First-principles data

## cubic Pt3Al
r2SCAN results
atomic volume: 14.7 Å3/atom

## CoPdNi2Si8 in Cm, (001) biaxial strain, ε = -0.8%
PBEsol results
atomic volume: 13.4 Å3/atom

## Hf3GeO8 in P-43m, -1% biaxial strain in the (111) plane
SevenNet-l3i5 (machine-learned potential) results
atomic volume: 10.8 Å3/atom

## Cs2Mg3N2S in P6/mmm
PET-OMat-S (machine-learned potential) results
atomic volume: 33.0 Å3/atom

## NaLiTi2O4 in C2/m
PBEsol results
atomic volume: 9.7 Å3/atom

## RuFe in Cmmm, under an applied pressure of 4 GPa
PBE results
atomic volume: 13.0 Å3/atom

## ReSSe in P6_3mc, under an applied pressure of 2 GPa
PBE+D3(BJ) results
atomic volume: 17.2 Å3/atom

## NbWTiVO8 in Cm
MACE-MPA-0 (machine-learned potential) results
atomic volume: 13.6 Å3/atom

## CdZn5Se3Te3 in P3m1
WC results
atomic volume: 26.9 Å3/atom

## Y2GeSiO7 in Cm, under uniaxial strain of -1.5% in the [001] direction
SevenNet-l3i5+D3(BJ) (machine-learned potential) results
atomic volume: 13.7 Å3/atom

## Zn2PI in P3m1
PBE results
atomic volume: 27.9 Å3/atom

## hcp Ni in P6_3/mmc
EAM (force field) results
atomic volume: 10.9 Å3/atom
experimental value: Ni (Fm-3m): volume 10.94 Å³/atom (diffraction)